Calculated properties

## C15 ZrV2 (Fd-3m), +2.4% biaxial strain in the (001) plane
AM05 results
volume: 16 Å^3/atom
lab value: unstrained ZrV2 (Fd-3m): volume 17.01 Å³/atom (diffraction)

## GaY2BP4 (Pm)
PBEsol results
volume: 20 Å^3/atom

## LaGa2 (P6/mmm)
PBE results
volume: 24 Å^3/atom
lab value: volume 23.72 Å³/atom (293 K, diffraction)

## Ba2LaTaO6 (Amm2)
SevenNet-0 (machine-learned potential) results
volume: 18 Å^3/atom

## γ-TaNO, +1.5% uniaxial strain along [010]
PBEsol results
volume: 14 Å^3/atom
lab value: unstrained TaNO (C2/m): volume 13.51 Å³/atom (diffraction)

## NaKNb2O6 (R3)
LDA results
volume: 12 Å^3/atom

## Au (Im-3m)
PBE results
remark: doubtful
volume: 18 Å^3/atom
lab value: Au (Fm-3m): volume 16.88 Å³/atom (293 K, diffraction)

## BAlPSb (P3m1)
LDA results
volume: 19 Å^3/atom